Q: What does DFT (r2SCAN) give for CdZrO3 [R-3]?
A: The net moment is 0.00 μB/atom.

Task: estimate the DFT (r2SCAN) result for a neutral missing Bi atom (v_{Bi}) in NaBiS₂ [R3̄m, no. 166] (in the bismuth-rich limit).
Answer: defect formation energy 3.86 eV

Task: estimate the DFT (r2SCAN) result for LaAuSb [P6₃/mmc, no. 194].
Answer: volume 27.1 Å³/atom
Measurements on it find a volume of 26.13 Å³/atom (295 K, diffraction).

Task: estimate the r2SCAN+D4 result for tungstenite (WS₂) [P6₃/mmc, no. 194].
Answer: density 7.53 g/cm³ and energy above competing phases -921 meV/atom
Experiment gives it a density of 7.6 g/cm³.

Q: What does DFT (r2SCAN) give for Li₁₁AgF₁₂ [Pmmm, no. 47]?
A: The net moment is 0.00 μB/atom.

Task: estimate the DFT (PBEsol) result for Mg₂Zr₃N₅ [I4/mmm, no. 139].
Answer: energy of formation -1.58 eV/atom

Q: What does r2SCAN+rVV10 give for the (10-10) surface of NiAs-type MgSe [P63/mmc]?
A: The surface energy is 0.84 J/m2.

Task: estimate the r2SCAN+rVV10 result for Cd(NH₃)₄C₂O₄ [P1̄, no. 2].
Answer: hole self-trapping energy 1.01 eV and depth of the self-trapped hole's level 2.79 eV

Q: What does r2SCAN+rVV10 give for the Dy₃CdO₂(BH₄)₂Br₄F (0001) surface [P3, no. 143] (against: GaAs) (remark: 4f levels left out)?
A: The semilocal ionisation energy is 7.51 eV and the semilocal electron affinity is 3.48 eV.

Q: What does DFT (r2SCAN) give for CrCo6Be5 [Cmmm]?
A: The density is 7.02 g/cm³, the energy above competing phases is 15 meV/atom, the cohesive energy is 4.38 eV/atom and the states at Fermi level is 0.29 per eV per atom.

Task: estimate the hybrid DFT (HSE06) result for Pm₂₉CdN₂₉S [C2/m, no. 12] (remark: 4f levels left out).
Answer: calculated band gap 0.84 eV

Q: What does r2SCANh give for CdSb₃₂O₄₇ [P1, no. 1]?
A: The calculated band gap is 1.90 eV.

Task: estimate the r2SCAN+U result for the (110) surface of MnO2 [I4/m] (on: cation) (remark: with the H2O split).
Answer: adsorption energy of H2O on a metal or metalloid ion -1.15 eV and adsorption energy of H2O on a metal or metalloid ion less that of NH3 0.46 eV

Task: estimate the DFT (r2SCAN) result for Y₂(CN₂)₃ [C2/m, no. 12].
Answer: electronic permittivity by r2SCAN 4.21

Task: estimate the hybrid DFT (HSE06) result for CuMg₃₀GaV₁₆O₇₂ [P3, no. 143].
Answer: calculated band gap 2.07 eV

Task: estimate the DFT (r2SCAN) result for the ScReN₃ (011) surface [Cmcm, no. 63].
Answer: work function 4.96 eV